Calculated properties

| compound | symmetry | case | experimental value | functional | theoretical E$_{g}$ [eV] |
|---|---|---|---|---|---|
| AlIn$_{2}$Cu$_{3}$O$_{6}$ | C2/m | pressurized to 12 GPa | - | AM05 | 0.88 |
| NbYBe$_{2}$Si$_{2}$ | P$\bar{3}$m1 | - | - | PBEsol | 0.00 |
| ZrTi3O8 | C2/m | +2% biaxial strain in the (001) plane, other dimensions held | - | PBE | 1.85 |
| BiSbSe$_{3}$ | - | 2D slab, +2% uniaxial strain along the shortest lattice vector, other dimensions fixed | - | HSE06@PBE | 1.00 |
| PbSnO3 | P4mm | - | PbSnO3 (Fd-3m): band gap 2.8 eV (powder, UV-vis diffuse reflectance) | GW (G₀W₀@PBE) | 2.59 |
| TiGeSi$_{4}$N$_{8}$ | I$\bar{4}$ | - | - | PBE0 | 4.71 |
| Si | - | - | band gap 1.12 eV (diamond cubic, 300 K, absorptance spectroscopy with Tauc analysis) | PBEsol | 0.46 |
| MoWSiN | Pmm2 | uniaxially strained by +2% along [010] | - | LDA | 0.00 |
| GaCuMnCr | P4mm | pressurized to 12 GPa | - | LDA | 0.00 |
| CaF2 | Pnnm | - | CaF2 (Fm-3m): band gap 12.1 eV (bulk) | r²SCAN | 7.62 |
| TiHgO$_{2}$Cl$_{2}$ | Pmm2 | - | - | PBEsol0 | 3.77 |
| GaIn$_{3}$O$_{6}$ | R3 | +1.5% isotropic strain within the (0001) plane | - | PBE+D3 | 1.27 |